1. Hf2SSe4Te3Zr2 in Pm: r2SCAN+D3(BJ) formation enthalpy -1.39 eV atom⁻¹
2. IO6RbSr2 in R-3: TASK electron band mass 0.93 m_e
3. chalcopyrite AgAlS2 in I-42d, at 1.5 GPa: OFR2 average volume per atom 20.4 A^3/atom [measured: AgAlS2 (I-42d) at ambient pressure: volume 20.80 Å³/atom (diffraction)]
4. tin selenide SnSe2 in Fd-3m: HSE06 formation enthalpy -0.38 eV atom⁻¹ [measured: SnSe2 (P-3m1): formation enthalpy -124.7 kJ/mol (298 K)]
5. FeGaPb intermetallic in F-43m: HSE06 (remark: not the ground state) DOS near E_F (about ±0.2 eV) 0.558 states/eV per atom, electron spin polarization in an energy window around E_F -41.03 %, highest spin magnetic moment among all atomic sites 2.923 Bohr magnetons
6. Ag2GaBTeSe3 in P1: vdW-DF3-opt2 (remark: doubtful: it includes the strain energy of another functional's geometry) ΔH_mix relative to Ag2GaBSe4 (I-4) and Ag2GaBTe4 (I-4) 5.329 meV atom⁻¹
7. BrCl2K in R-3m: PBE0 lowest zone-center optical phonon frequency (negative if imaginary) 39.80 cm⁻¹
8. IrCu2Al intermetallic in P2/m: HSEsol calculated E_gap 0.00 eV